DFT results

When Cd3 Hg1 S3 Se1 (R3m, no. 160) is calculated with MS-B86bl, the theoretical minimum vertical band gap is 0.754 eV.

Experimentally, unstrained SiO2 (C2/c) has a volume of 11.38 Å³/atom (diffraction). We ran PBEsol on coesite (SiO2) (C2/c) (-1% biaxial strain in the (010) plane) and found that its average volume per atom is 11.4 Å³/atom.

When Al2 As1 In1 Sb2 (Cm, no. 8) is calculated with PBEsol, the average volume per atom is 28.7 Å³/atom.

When F6 Pb1 Rh1 (R3̄, no. 148) is calculated with N12, the total magnetic moment per atom is 0.12 Bohr magnetons per atom.

When Bi1 Ge2 Sb1 Se5 (Cm, no. 8) (-0.5% [100] uniaxial strain) is calculated with r2SCAN (remark: without LO-TO splitting), the top zone-centre optical mode is 207 1/cm.

We ran PBEsol on In2 Se5 (I4/m, no. 87) and found that its hole effective mass mh* harmonically averaged over directions is 0.511 m_0, its G_Hill is 16.53 GPa, its Young's modulus E in the Hill approximation is 40.20 GPa, its elastic constant C11 is 49.62 GPa and its elastic constant C12 is -0.35 GPa.

When In2 Ir1 Mg4 Pd1 (P6̄m2, no. 187) is calculated with r2SCAN, the average volume per atom is 19.5 Å³/atom.

When HfZn3Ga3 (R-3m) (on the lattice of VZn3Ga3) is calculated with HSEsol, the density of electronic states g(E) within roughly 0.2 eV on either side of the Fermi level is 0.200 states/eV per atom.